Within PBEsol, ordered Sn0.5Si0.5C (space group #156) (-3% [1-100] uniaxial strain) is found to have a volume of 12.8 Å³ per atom. wurtzite CdSe (space group #186) was studied in PBEsol+D3(BJ), where its volume equals 27.1 Å³ per atom. Experimentally, CdSe (P63mc) has a volume of 28.05 Å³/atom (diffraction). Within PBE, rock-salt ScN (-3% (001) biaxial strain) is found to have a volume of 11.0 Å³ per atom. Experimentally, unstrained ScN (Fm-3m) has a volume of 11.46 Å³/atom (diffraction). Within r²SCAN, InGa2N3 (space group #21) is found to have a volume of 12.7 Å³ per atom. AuAg2Bi2 (space group #64) was studied in r²SCAN, where its volume equals 23.6 Å³ per atom. ZrNF (space group #216) was studied in WC, where its volume equals 11.5 Å³ per atom. Within PBEsol, In3GaAl2Sb6 (space group Cm) (+1.6% biaxial strain in the (100) plane) is found to have a volume of 32.5 Å³ per atom. Within PBEsol, alpha-PbO2-type SnO2 (under an applied pressure of 7.5 GPa) is found to have a volume of 11.5 Å³ per atom. Measurements on SnO2 (P42/mnm) at ambient pressure find a volume of 11.92 Å³/atom (diffraction). YPd2Si2 (space group #139) was studied in PET-MAD-S 1.6 (machine-learned potential), where its volume equals 16.9 Å³ per atom. Within PBE+D3, In3GaP4 (space group P-4m2) (+1.6% biaxial strain in the (001) plane) is found to have a volume of 24.8 Å³ per atom. Within MACE-MPA-0 (machine-learned potential), InScO3 (space group #160) is found to have a volume of 13.2 Å³ per atom. Within r²SCAN, AlCu (space group Pmmn) (+1.2% biaxial strain in the (010) plane) is found to have a volume of 13.3 Å³ per atom. In the lab, unstrained AlCu (C2/m) shows a volume of 14.03 Å³/atom (diffraction). Within PET-OMat-S (machine-learned potential), Na6CS (space group #187) is found to have a volume of 21.9 Å³ per atom. Within MACE-MPA-0 (machine-learned potential), VPtNi (space group Imm2) (+2% uniaxial strain along [100]) is found to have a volume of 13.3 Å³ per atom. Within SevenNet-l3i5+D3(BJ) (machine-learned potential), Ba2ZrTiO6 (space group #225) is found to have a volume of 13.9 Å³ per atom. hexagonal Ni2In (space group P63/mmc) (at 6 GPa) was studied in revTPSS, where its volume equals 13.0 Å³ per atom. Measurements on Ni2In (P63/mmc) at ambient pressure find a volume of 12.97 Å³/atom (diffraction). BaH2Cu3V2O10 (space group #12) was studied in PET-MAD-S 1.6 (machine-learned potential), where its volume equals 11.7 Å³ per atom. In the lab, it shows a volume of 11.64 Å³/atom (diffraction). Within rev-vdW-DF2, AlBAs2 (space group #156) is found to have a volume of 17.5 Å³ per atom. β-HfMo2O8 (space group #15) was studied in SevenNet-0 (machine-learned potential), where its volume equals 13.4 Å³ per atom. Within PBE+U, HgCo5O8 (space group F-43m) is found to have a volume of 10.4 Å³ per atom. ordered InAs0.75Sb0.25 (space group #38) was studied in vdW-DF-C09, where its volume equals 30.3 Å³ per atom. CoP4 (space group #71) (under an applied pressure of 6 GPa) was studied in PBE, where its volume equals 13.8 Å³ per atom. In6Al2N7Sb (space group Cm) was studied in PET-OMat-S (machine-learned potential), where its volume equals 16.4 Å³ per atom. Within GFN1-xTB (tight binding), InGa3N3As (space group P3m1) (-1.2% uniaxial strain along [0001]) is found to have a volume of 16.2 Å³ per atom. Within SevenNet-l3i5 (machine-learned potential), scheelite-type NaReO4 is found to have a volume of 14.9 Å³ per atom. HfWO5 (space group I4mm) (at 1.5 GPa) was studied in PBE, where its volume equals 19.4 Å³ per atom. Ta2O5 (space group #55) was studied in PBEsol, where its volume equals 17.4 Å³ per atom. Measurements on Ta2O5 (Pmmm) find a volume of 12.73 Å³/atom (diffraction). Within GFN1-xTB (tight binding), willemite-II Si3N4 (-3% (110) biaxial strain) is found to have a volume of 10.0 Å³ per atom. When unstrained Si3N4 (P63/m) is measured, the volume is 10.39 Å³/atom (200 K, diffraction). Within PET-OMAD-S (machine-learned potential), InTaO4 (space group I41/amd) is found to have a volume of 12.2 Å³ per atom. Experiment gives InTaO4 (P2/c) a volume of 11.98 Å³/atom (diffraction). AuCu3Sn4 (space group #12) was studied in PBEsol, where its volume equals 19.3 Å³ per atom. CdIn2SnO6 (space group P-6m2) was studied in PBEsol, where its volume equals 13.8 Å³ per atom. Within PBE, magnetite (Fe3O4) (+1.2% [111] uniaxial strain) (remark: not the ground state) is found to have a volume of 11.1 Å³ per atom. In the lab, unstrained Fe3O4 (Fd-3m) shows a volume of 10.57 Å³/atom (diffraction).